Calculated properties

PET-OMat-S (machine-learned potential) predicts that Te_S (site 1 of 5) in Sn3S5Se (space group P3m1) (1 in 20) (remark: doubtful: it includes the strain energy of another functional's geometry) has an energy of substitution of 0.64 eV.

r²SCAN predicts that the (001) surface of Ge2Si (space group C2/c) (16.2 Å film, hydrogen-capped) has a distance between the slab's top and bottom atomic planes, not counting H of 13.64 Å and a shortest distance between non-H atoms of 2.345 Å.

PBE+SOC predicts that a (001) thin film of TaSi2 (about 8 Å thick, with Al for the outermost Si) has a vacuum work function of 3.18 eV.

PBE gives the (110) surface of In (space group Im-3m) (13.2 Å film) a mean density of states in a window of roughly ±0.2 eV centred on E_F of 0.565 states/eV per atom.

PBE gives a (110) thin film of CaTe (about 9 Å thick) an EA of 2.83 eV.

PBE predicts that neutral V_Nb in NbN (space group I41md) (36-atom cell, N-rich) has an E_f of 1.39 eV.

r²SCAN+rVV10 gives neutral V_N (site 2 of 2) in BN (space group P-6m2) (36-atom cell) a calculated widest band gap in the vicinity of the Fermi level of 2.925 eV and a calculated electronic gap between occupied and empty levels of 0.575 eV. Experimentally, undoped BN (P-6m2) has an optical gap of 6.04 eV (deep-UV cryogenic micro-photoluminescence of the exciton).

PBE gives Au2SiP2 (space group Cmcm) a mean density of states in a window of roughly ±0.4 eV centred on E_F of 0.320 states/eV per atom.

rSCAN predicts that C_N (site 2 of 2) in ScAl5N6 (space group C2/m) (1 in 18) (remark: doubtful: it includes the strain energy of another functional's geometry) has an energy of substitution of 4.60 eV.

LDA gives rock-salt PbTe (remark: doubtful: it includes the strain energy of another functional's geometry) a formation enthalpy of -0.35 eV per atom. In experiments on it, the formation enthalpy is -70.7 kJ/mol (298 K).

MACE-MPA-0 (machine-learned potential) predicts that TaNbCN (space group P3m1) has a single-crystal elastic constant C44 of 61.23 GPa.

PBEsol gives Br_Se in a sheet of HfSe2 (4.17% Br) a vacuum work function of 5.02 eV.

PBEsol gives In3Al2GaN6 (space group P31m) a formation enthalpy of -0.49 eV per atom.

revPBE gives neutral V_Mg (6-fold site) in Mg2Pd3O8 (space group P63mc) (26-atom cell, from the pure elements) (remark: doubtful: it includes the strain energy of another functional's geometry) an E_f of 7.01 eV.

RPBE+D3 predicts that AgCl (10-10) (space group P63mc) (7.3 Å film) has an EA of 4.52 eV. Measurements on AgCl (Fm-3m) find an electron affinity of 3 eV.

PBE predicts that a neutral As-on-Ga antisite (site 1 of 3) in Ga3AlAs4 (space group P1) (32-atom cell, from the pure elements) has an E_f of 1.90 eV.

PET-OMat-S (machine-learned potential) gives RuCo4 (space group C2/m) a mean atomic volume of 11.5 Å^3/atom.

r²SCAN+D3(BJ) predicts that HfSnTe3S (space group Pm) has a unit cell dimension a of 6.626 Å, a unit-cell edge length b of 3.858 Å and a lattice constant c of 7.196 Å.

optB88-vdW gives neutral V_S (next to 2 Sn and 1 Ta) in TaSnS4 (space group P2/m) (24-atom cell) a mean density of states in a window of roughly ±0.4 eV centred on E_F of 0.262 states/eV per atom.

MACE-MPA-0 (machine-learned potential) gives purple plague (Al2Au) (space group Fm-3m) a formation enthalpy of -0.43 eV per atom. Experimentally, Al2Au (Fm-3m) has a formation enthalpy of -30.2 kcal/mol (298 K).

mBJ gives neutral V_Rb in RbMgBO3 (space group P63/mmc) (36-atom cell) (remark: doubtful: the moment doesn't fit the electron count, so bands are partly filled on this k-mesh) a net μ_spin per cell of 0.782 μB and a largest local spin magnetic moment μ_spin of 0.106 μB.

PBE+D3 gives a two-dimensional (2D) nanosheet of AlCl3 (space group C2/m) (1 layer) an ionization energy of 7.89 eV.

PBE predicts that Ta2NbC3 (0 0 1) (space group Immm) (18.9 Å film) has a calculated band gap of 0.00 eV.

r²SCAN gives Fe2Pt3Ni3 (space group P4mm) a mean density of states in a window of roughly ±0.4 eV centred on E_F of 0.656 states/eV per atom, a near-E_F spin polarization of -51.63 % and a largest local spin magnetic moment μ_spin of 3.354 μB.

LDA predicts that TiSSe (space group P3m1) has a mean density of states in a window of roughly ±0.2 eV centred on E_F of 0.270 states/eV per atom and an average Fermi velocity of 3.708 10⁵ m/s.

SevenNet-l3i5 (machine-learned potential) predicts that neutral V_Si in Co2HfSi2 (space group I4/mmm) (25-atom cell, from the pure elements) has an E_f of 2.75 eV.

rev-vdW-DF2 gives CuAu-ordered GaSb0.5As0.5 an E_mix (ref. GaSb and GaAs, both F-43m) of 29.86 meV atom⁻¹.

r²SCAN+rVV10 gives I_Se (next to 3 Mo) in TaMoSe4 (space group P-6m2) (1 in 16) (remark: doubtful: the average over energy may be far from the value at the Fermi level itself, and can even change the other way) a mean density of states in a window of roughly ±0.4 eV centred on E_F of 0.414 states/eV per atom.

PBE gives Na2LiRh3O6 (space group C2/m) a unit cell dimension a of 5.433 Å, a unit-cell edge length b of 9.403 Å and a lattice constant c of 5.355 Å.

PBEsol predicts that Au substituting for Ni in FeCo2Ni (space group P4/mmm) (25% Au) has a mean density of states in a window of roughly ±0.4 eV centred on E_F of 0.930 states/eV per atom, a near-E_F spin polarization of -47.61 %, a net μ_spin per cell of 24.88 μB and a largest local spin magnetic moment μ_spin of 2.618 μB.

PBEsol gives B2 AlCo (space group Pm-3m) a mean density of states in a window of roughly ±0.4 eV centred on E_F of 0.427 states/eV per atom, an intraband plasma frequency ω_p (isotropic average) of 4.071 eV and a direction-averaged ρλ of 16.68 10⁻¹⁶ Ω m².

PET-OMat-S (machine-learned potential) predicts that orthorhombic FeTe2 has a formation enthalpy of -0.18 eV per atom. Experiment gives FeTe2 (Pnnm) a formation enthalpy of -17.3 kcal/mol (ε, 298 K).